Simulation summary

Calculations on rhombohedral Cs3(CO3)Cl (space group R-3c) with hybrid DFT (HSE06) yield a calculated energy gap of 5.1 eV.

Calculations on cubic BaFeO3 (space group Pm-3m) with DFT (r2SCAN) yield a calculated energy gap of 0.0 eV.

Calculations on orthorhombic Zn2TaN3 (space group Cmc21) with G0W0 with spin-orbit coupling yield a calculated energy gap of 3.6 eV. In experiments on Zn2TaN3 (alloy, P63mc), the band gap is 2.4 eV (film, UV-Vis absorption).

Calculations on trigonal KLiPbF6 (space group P-31c) with PBE0 yield a calculated energy gap of 6.7 eV.